{"formula": "alpha-quartz SiO₂", "case": "(0001) slab, d_slab = 9.2 Å", "xc": "HSE06", "calculated minimum direct energy gap [eV]": 5.283, "experiment": "bulk SiO2 (P42/mnm): optical gap 8.75 eV (single crystal, 290 K, optical absorption threshold)"}
{"formula": "zinc-blende ZnTe", "xc": "HSE06", "calculated minimum direct energy gap [eV]": 2.018, "experiment": "band gap 2.39 eV (2 K)"}
{"formula": "monoclinic NaOH", "sg": "P2₁/m", "case": "(010) slab, d_slab = 8.4 Å", "xc": "HSE06@PBE", "calculated minimum direct energy gap [eV]": 4.307}
{"formula": "orthorhombic MgGeP₂", "sg": "Pna2₁", "case": "(010) slab, d_slab = 8.2 Å", "xc": "HSE06", "calculated minimum direct energy gap [eV]": 2.339, "experiment": "bulk MgGeP2 (sphalerite, F-43m): band gap 2.0 eV"}
{"formula": "AlOF", "sg": "Pmmn", "xc": "PBE+D3(BJ)", "calculated minimum direct energy gap [eV]": 5.579}
{"formula": "trigonal ZrS₂", "sg": "P3̄m1", "case": "2D slab, layer count 2", "xc": "HSE06@PBE", "calculated minimum direct energy gap [eV]": 2.828}
{"formula": "cubic GaP", "xc": "SCAN", "calculated minimum direct energy gap [eV]": 2.406, "experiment": "smallest direct gap 2.88 eV (0 K, optical absorption)"}
{"formula": "trigonal ordered InSe₀.₅S₀.₅", "sg": "P3m1", "case": "2D slab, layer count 4", "xc": "PBEsol+D3(BJ)", "calculated minimum direct energy gap [eV]": 0.683}
{"formula": "hexagonal ZnTiO₃", "xc": "HSE06", "calculated minimum direct energy gap [eV]": 4.790, "experiment": "band gap 3.06 eV"}
{"formula": "WTeS", "sg": "C2/m", "xc": "PBE+D3(BJ)", "calculated minimum direct energy gap [eV]": 1.106}
{"formula": "zircon-type LuPO₄", "sg": "I4₁/amd", "case": "(110) slab, d_slab = 9.6 Å", "xc": "HSE06@PBE", "calculated minimum direct energy gap [eV]": 6.530, "experiment": "bulk LuPO4 (I41/amd): optical gap 8.6 eV (host exciton creation energy)"}
{"formula": "monoclinic ordered Bi₂Se₀.₅Te₂.₅", "sg": "P2/m", "case": "2D slab, 1-layer-thick film", "xc": "PBE+D3(BJ)", "calculated minimum direct energy gap [eV]": 1.253}
{"formula": "monoclinic Y₂Hf₂O₇", "sg": "C2/m", "case": "(010) slab, d_slab = 4.7 Å", "xc": "PBEsol", "calculated minimum direct energy gap [eV]": 3.241}
{"formula": "rhombohedral ordered Cd₀.₅Zn₀.₅Te", "sg": "R3m", "case": "(112̄0) slab, d_slab = 6.8 Å", "xc": "PBE", "calculated minimum direct energy gap [eV]": 1.563}
{"formula": "Na2Se", "case": "(110) film, about 10 Å thick, with Li for the outermost Na", "xc": "PBEsol", "calculated minimum direct energy gap [eV]": 2.336}
{"formula": "orthorhombic Hg₂ZnSeTe₂", "sg": "Imm2", "case": "(100) slab, d_slab = 6.6 Å", "xc": "HSEsol", "calculated minimum direct energy gap [eV]": 1.474}
{"formula": "rhombohedral ordered Sc₀.₅Al₀.₅N", "sg": "R3m", "case": "(112̄0) slab, d_slab = 9.8 Å", "xc": "HSE06", "calculated minimum direct energy gap [eV]": 3.006}
{"formula": "CdScInO4", "sg": "R3m", "case": "(11-20) surface, 5.2 Å film", "xc": "HSE06+D3(BJ)", "calculated minimum direct energy gap [eV]": 2.729}
{"formula": "rhombohedral ordered Cd₀.₂Zn₀.₈Se", "sg": "R3m", "case": "(112̄0) slab, d_slab = 6.2 Å", "xc": "rev-vdW-DF2", "calculated minimum direct energy gap [eV]": 1.666, "experiment": "Cd0.2Zn0.8Se (alloy, zincblende, F-43m): band gap 2.37 eV (film, 300 K, spectroscopic ellipsometry)"}
{"formula": "trigonal PtS₂", "sg": "P3̄m1", "case": "2D slab, 1-layer-thick film", "xc": "LDA", "calculated minimum direct energy gap [eV]": 1.838}
{"formula": "rhombohedral InGaO₃", "sg": "R3̄", "case": "(0001) slab, d_slab = 18.8 Å", "xc": "revPBE", "calculated minimum direct energy gap [eV]": 1.812, "experiment": "bulk InGaO3 (β-Ga2O3 type, C2/m): band gap 3.3 eV (approximate)"}
{"formula": "orthorhombic MgGeN₂", "case": "(100) slab, d_slab = 8.3 Å", "xc": "PBEsol", "calculated minimum direct energy gap [eV]": 1.435, "experiment": "MgGeN2 (Pna21): band gap 4.28 eV (film, optical transmittance)"}
{"formula": "rhombohedral ordered Ga₀.₅Al₀.₅N", "sg": "R3̄m", "case": "(112̄0) slab, d_slab = 8.8 Å", "xc": "PBE+D3(BJ)", "calculated minimum direct energy gap [eV]": 0.462}
{"formula": "tetragonal TlSe", "sg": "I4/mcm", "case": "(101) slab, d_slab = 7.8 Å", "xc": "HSE03", "remark": "doubtful: the cells may differ in a second way, such as a distortion that only some of them made, so their differences needn't come from the stated change", "calculated minimum direct energy gap [eV]": 1.219, "experiment": "bulk TlSe (I4/mcm): smallest direct gap 0.99 eV (in the basal plane, polarised optical measurement)"}
{"formula": "beta-ZrNCl", "xc": "vdW-DF-cx", "calculated minimum direct energy gap [eV]": 2.116, "experiment": "smallest direct gap 3.4 eV (at an unstated temperature, by optical absorption)"}
{"formula": "Hf2ZrS6", "sg": "C2/m", "xc": "PBE+D3(BJ)", "calculated minimum direct energy gap [eV]": 0.889}
{"formula": "argutite (GeO₂)", "case": "(100) slab, d_slab = 8.8 Å", "xc": "HSE06@PBE", "calculated minimum direct energy gap [eV]": 4.152, "experiment": "bulk GeO2 (rutile, P42/mnm): band gap 4.68 eV (10 K, optical absorption)"}
{"formula": "monoclinic GeSi₂N₄", "sg": "P2₁/m", "case": "(010) slab, d_slab = 5.9 Å", "xc": "HSE03", "calculated minimum direct energy gap [eV]": 2.611}
{"formula": "monoclinic Hf₂ZrSe₆", "sg": "C2/m", "case": "2D slab, layer count 2", "xc": "GLLB-SC", "calculated minimum direct energy gap [eV]": 1.191}
{"formula": "delta-ZnCl₂", "xc": "HSE06@PBE", "calculated minimum direct energy gap [eV]": 5.619}
{"formula": "monoclinic AlTaO₄", "sg": "C2/m", "xc": "PBE", "calculated minimum direct energy gap [eV]": 4.380}
{"formula": "t-BaSnF₄", "xc": "PBE0@PBE", "calculated minimum direct energy gap [eV]": 5.236}